Computed values

| crystal | symmetry | system | functional | result | experiment |
|---|---|---|---|---|---|
| Cu2GeS3 | Imm2 | (010) surface | the study of adsorption in BEEF-vdW (on RPBE's structures) | σ_BEEF-vdW(ΔE_ads(H)) 0.28 eV | - |
| Pd7Y3As4 | No. 12 | - | r²SCAN | net magnetic moment μ 0.00 μB per atom | - |
| Fe4CoZnO8 | No. 160 | - | r²SCAN+U | calculated bandgap 1.50 eV | Fe4CoZnO8 (alloy, Fd-3m): band gap = 1.31 eV (diffuse reflectance) |
| GeSi2Se6 | No. 43 | start: r²SCAN | G₀W₀@r²SCAN | smallest vertical quasi-particle gap at the G₀W₀ level with an r²SCAN reference 3.37 eV; lowest direct bandgap relative to the fundamental bandgap (one-shot GW from r2SCAN) 0.03 eV | - |
| BaAg3Cd2 | P6/mmm | (11-21) surface | r²SCAN | surface energy γ 0.66 J m-2 | - |
| TaInBa2O6 | No. 225 | - | r²SCAN+rVV10 | volume 14.2 Å³/atom | - |
| PdNbTe5 | No. 63 | - | vdW-DF-cx | net magnetic moment μ 0.00 μB per atom | - |
| Y2Ge | Pnma | (001) surface | r²SCAN | surface energy γ 1.07 J m-2 | - |
| ZnRhTi | No. 164 | - | r²SCAN | max. atomic moment 0.49 Bohr magnetons; saturation magnetisation μ_0M_s 0.00 T; absolute DOS spin polarization at EF 0.00 %; ferromagnetic stabilization energy relative to the lowest competing magnetic order -315 meV per magnetic atom | - |
| Pd2RaSb | No. 62 | - | r²SCAN | mass per unit volume 9.25 g/cm3; E_compound − E_competing phases 19 meV atom⁻¹; energy of cohesion 3.78 eV/atom; electronic DOS g(EF) 0.28 per eV per atom | - |
| Ga2TeS2 | I41md | - | r²SCAN+rVV10 | lowest hole effective mass in any crystal direction 2.17 m_e; highest hole effective mass in any crystal direction 2.72 m_e; energy separation between the VBM and the opposite-spin valence band edge 0.00 eV; separation ΔE between the top valence band and the next lower band at the hole band edge 0.61 eV | - |
| InZn2AgS4 | No. 121 | - | r²SCAN | ε∞ (r2SCAN) 6.00 | - |
| BaSiO3 | C2/c | - | r²SCAN | net magnetic moment μ 0.00 μB per atom | - |
| ordered InSb0.5As0.5 | No. 122 | - | r²SCAN+rVV10 | net magnetic moment μ 0.00 μB per atom | - |
| Hg3Al2Se6 | R3 | - | r²SCAN | volume 27.8 Å³/atom | - |
| Zr5C3N2 | No. 166 | - | GGA-PBEsol | bulk modulus K 249 GPa | - |